Relaxed structures from a DFT study of GaP (F-43m) with Te on 6.25% of the P sites (1.5×10²¹ cm⁻³); periodic array of neutral dopants, at the undoped r2SCAN lattice

They can include metastable forms, forms that only their symmetry keeps from distorting, and reference structures, such as a clean host or a free molecule. Many lattices were held, and may come from another functional.

A doped cell (Ga16P15Te), relaxed in r2SCAN on the undoped crystal's lattice:
{"group": "I-43m", "cell": {"a": 10.904}, "sites": [["Ga", "8c", 0.1399, 0.1399, 0.8601], ["Ga", "24g", 0.1234, 0.1234, 0.3755], ["P", "6b", 0, 0, 0.5], ["P", "24g", 0.0012, 0.2529, 0.2529], ["Te", "2a", 0, 0, 0]]}
